Computed values

According to HSE12, Mg4RhCu3 in P4/mmm has a density of electronic states g(E) within roughly 0.4 eV on either side of the Fermi level of 0.317 states/eV per atom. Experiment gives TiSe2 (P-3m1) a volume of 21.60 Å³/atom (diffraction). At the r2SCAN level, TiSe2 in Pca21 shows a volume per atom of 20.5 Å³/atom.